Simulation summary

orthorhombic BaSrZrTiO$_6$ in Pmm2 by DFT-LDA => calculated lowest direct band-gap energy E$_{dir}$ 2.491 eV
hexagonal CsAuO$_2$ in P6$_3$/mmc by r2SCAN+D4 => calculated energy band gap 0.00 eV
monoclinic ordered Hf$_{0.5}$Ti$_{0.5}$S$_2$ in P2/m by rev-vdW-DF2 => cell volume per atom 20.5 Å³ per atom
orthorhombic InGa$_2$Al$_2$P$_5$ in Imm2, biaxially strained by -3.6% in the (010) plane by vdW-DF-cx => calculated energy band gap 0.83 eV
α-Ta2C in P-3m1 by DFT (PBE) => cell volume per atom 13.9 Å³ per atom; vs lab value: volume 13.77 Å³/atom (293 K, diffraction)
corundum-type Ga$_2$O$_3$, biaxially strained by +3% in the (0001) plane by PET-MAD-S 1.6 (machine-learned potential) => ΔE vs. the undeformed cell 24.93 meV per atom, average in-plane stress (tensile positive) 13.29 GPa
AlTaO4 in P-4m2, at 1.5 GPa by HSE06@PBE => calculated lowest direct band-gap energy E$_{dir}$ 5.064 eV
monoclinic ordered Hf$_{0.5}$Zr$_{0.5}$Cl$_4$ in P2 by MACE-MPA-0+D3(BJ) (machine-learned potential) => cell volume per atom 28.1 Å³ per atom
monoclinic MgYCr$_3$O$_8$ in Cm by PBE+U => cell volume per atom 11.9 Å³ per atom
trigonal PbMg$_2$SSe$_2$ in P$\bar{3}$m1 by r2SCAN+rVV10 => cell volume per atom 22.1 Å³ per atom
trigonal Na$_2$PO$_8$Cl in P3 by RPBE (remark: doubtful: it relaxed to a cell whose proportions differ from the given one's by over 8%) => formation energy per atom -0.85 eV per atom
ReO3-type ScF$_3$ by DFT (PBEsol) => calculated lowest direct band-gap energy E$_{dir}$ 6.787 eV
rhombohedral K$_4$CdNi$_3$F$_{12}$ in R$\bar{3}$m by PBE+U => largest on-site spin moment 1.830 Bohr magnetons
tetragonal In$_4$SbAs$_2$P in P$\bar{4}$2m, biaxially strained by -1% in the (110) plane by SevenNet-0 (machine-learned potential) => cell volume per atom 30.1 Å³ per atom
trigonal CdZn$_2$SSe$_2$ in P3m1 by DFT (r2SCAN) (remark: without LO-TO splitting) => highest phonon wavenumber at q = 0 (without LO–TO splitting) 311 cm^-1
PbSe, freestanding sheet, uniaxial strain ε$_{yy}$ = +0.5%, y in-plane and ⊥ shortest lattice vector by hybrid DFT (HSE06) => ionisation energy 4.67 eV
trigonal ordered GaTe$_{0.5}$Se$_{0.5}$ in P$\bar{3}$m1, -2.4% strain applied along the [0001] axis by PBE+D3(BJ) (remark: without LO-TO splitting) => highest phonon wavenumber at q = 0 (without LO–TO splitting) 296 cm^-1
Zr4Nb2CN5 in Pm, +2% biaxial strain in the (100) plane, other dimensions held by DFT (PBEsol) => calculated energy band gap 0.00 eV
trigonal CdZn$_5$S$_6$ in P3m1, (0001) biaxial strain, ε$_∥$ = +3%, ε$_⊥$ = 0 by Stillinger-Weber (force field) => ΔE vs. the undeformed cell 21.26 meV per atom, average in-plane stress (tensile positive) 5.445 GPa
CsCl-type CoAl by DFT (PBE) => volumetric mass density 6.152 g/cc, average nearest-neighbour interatomic distance 2.470 angstrom, a-axis lattice constant 2.852 angstrom, mean Co-site bond distance (CN = 8) 2.470 angstrom; vs lab value: density 6.04 g/cm³, a = 2.86 Å
ScInN2 in R-3m, +1.2% biaxial strain in the (0001) plane by DFT (PBEsol) => ΔE vs. the undeformed cell 4.373 meV per atom, average in-plane stress (tensile positive) 5.036 GPa
orthorhombic InAgS in Cmme by DFT-LDA (remark: doubtful) => density of states N(E) averaged over approximately E$_F$ ± 0.4 eV 0.215 states/eV per atom
monoclinic ordered PtGe$_{0.125}$Si$_{0.875}$ in Pm, (001) biaxial strain, ε$_∥$ = +2.4%, ε$_⊥$ = 0 by DFT (PBE) => density of states N(E) averaged over approximately E$_F$ ± 0.4 eV 0.283 states/eV per atom, ΔE vs. the undeformed cell 19.55 meV per atom, average in-plane stress (tensile positive) 8.010 GPa
SnSSe in P-3m1 by r2SCAN+rVV10 => cell volume per atom 24.7 Å³ per atom